Computed values

optB88-vdW run on SnGeTe2 (Pmn21), +0.8% biaxial strain in the (010) plane finished: atomic volume = 33.0 Å3/atom
PET-OMat-S (machine-learned potential) run on TaWV2 (#225) finished: heat of formation = -0.01 eV atom⁻¹
rev-vdW-DF2 run on InGaTe2 (I4cm) finished: atomic volume = 30.1 Å3/atom
PET-OMAD-S (machine-learned potential) run on InLuN2 (#123) finished: C44 = 125.3 GPa
PBEsol run on HfTa4NbC6 (P3m1), -2.4% uniaxial strain along [11-20] finished: N(E) within ~0.4 eV of E_F = 0.296 states/eV per atom, energy difference ΔE with respect to the unstrained lattice = 10.72 meV per atom, uniaxial stress (tension positive) = -12.75 GPa
TPSS run on PtBaSb (#187) finished: atomic volume = 29.7 Å3/atom
MACE-MPA-0 (machine-learned potential) run on Cr2HfCN2 (P3m1) (remark: without LO-TO splitting) finished: highest phonon wavenumber at q = 0 (without LO–TO splitting) = 414 1/cm
PBEsol run on PtSnSe2S2, 2D form, in-plane strain: +1.5%, biaxial finished: min. optical phonon freq. at Γ (imag. as negative) = 85.68 1/cm
PET-OMat-S (machine-learned potential) run on NbTi2N3 (#71), uniaxial strain ε = +1.5% along [100] finished: energy difference ΔE with respect to the unstrained lattice = 2.253 meV per atom, uniaxial stress (tension positive) = 4.739 GPa
PBE run on karrooite (Ti2MgO5) (#63), (001)-plane biaxial strain: -2% finished: d_max from Mg to its first coordination shell = 2.241 Å, (001) out-of-plane strain = 1.690 %
PET-OMat-S (machine-learned potential) run on ReWS3Te (#156) (remark: doubtful: it includes the strain energy of another functional's geometry) finished: heat of formation = -0.30 eV atom⁻¹
MACE-MPA-0 (machine-learned potential) run on CaCu5-type LaCo5 (P6/mmm), +1.5% biaxial strain in the (0001) plane finished: energy difference ΔE with respect to the unstrained lattice = 2.924 meV per atom, mean biaxial stress (tension positive) = 2.102 GPa
PBE run on ZrSi2O6 (#21) finished: theoretical electronic band gap = 5.07 eV
WC run on NiSe (#216), same cell size and shape as CuSe finished: theoretical electronic band gap = 0.00 eV
vdW-DF2 run on ordered Hf0.5Zr0.5O2 (#115), uniaxial strain ε = +1% along [110] finished: CBM effective mass = 0.96 m_0
PBE+U run on GaCoLi2F7 (#74) finished: a = 7.333 Å, cell length b = 10.34 Å, lattice parameter c = 6.999 Å
PET-OMAD-S (machine-learned potential) run on PbSn2Se3 (#164) finished: atomic volume = 27.0 Å3/atom
revPBE run on SnGaLu (#74) finished: theoretical electronic band gap = 0.00 eV
PET-OMAD-S (machine-learned potential) run on TiO2 (P3221), +0.8% biaxial strain in the (0001) plane finished: energy difference ΔE with respect to the unstrained lattice = 0.483 meV per atom, mean biaxial stress (tension positive) = 0.506 GPa
vdW-DF-cx run on wurtzite AlSb (P63mc) finished: theoretical electronic band gap = 1.02 eV; vs measured: AlSb (phase not stated): band gap 1.6 eV (indirect, conduction minimum at X)
LDA run on ordered Si0.5Ge2.5N4 (#6) finished: heat of formation = -0.64 eV atom⁻¹
PBE run on hexagonal-diamond Ge (#194), (0001)-plane biaxial strain: -2.4% finished: min. optical phonon freq. at Γ (imag. as negative) = 51.65 1/cm
PBEsol run on ordered AlP0.5As0.5 (#160), (0001)-plane biaxial strain: -2.4% finished: theoretical electronic band gap = 1.00 eV
r2SCAN run on YInN2 (P4/mmm), -1% biaxial strain in the (001) plane finished: Fermi-level density of states = 0.004 states/eV per atom, energy difference ΔE with respect to the unstrained lattice = 3.150 meV per atom, mean biaxial stress (tension positive) = -3.503 GPa
SevenNet-0 (machine-learned potential) run on Fe7Pt8Mn (Cmmm) (remark: without LO-TO splitting) finished: highest phonon wavenumber at q = 0 (without LO–TO splitting) = 241 1/cm
PBE run on Ni6FeMn (#123), (100)-plane biaxial strain: +1.5% finished: N(E) within ~0.2 eV of E_F = 0.711 states/eV per atom, near-E_F spin polarization = -43.48 %, largest atomic spin magnetic moment = 3.311 μB, energy difference ΔE with respect to the unstrained lattice = 3.376 meV per atom
HSEsol run on HfSiC2 (#6), same cell size and shape as TiSiC2 finished: theoretical electronic band gap = 0.87 eV
LDA (VWN) run on ordered W0.5Mo0.5Te2 (#51) (remark: doubtful) finished: hole conductivity effective mass (directional harmonic mean) = 1.476 m_0
LDA run on HfS2 (Fm-3m) finished: heat of formation = -1.41 eV atom⁻¹
r2SCAN run on rock-salt InN (#225), uniaxial strain ε = +0.75% along [001] finished: atomic volume = 12.7 Å3/atom; vs measured: unstrained InN (P63mc): volume 15.39 Å³/atom (diffraction)
PBE run on GeZnO2 (P3m1) finished: heat of formation = -1.03 eV atom⁻¹
PBEsol run on NbW2MoSi8 (Cmmm), -1.5% biaxial strain in the (100) plane (remark: doubtful: the average over energy may be far from the value at the Fermi level itself, and can even change the other way) finished: N(E) within ~0.4 eV of E_F = 0.227 states/eV per atom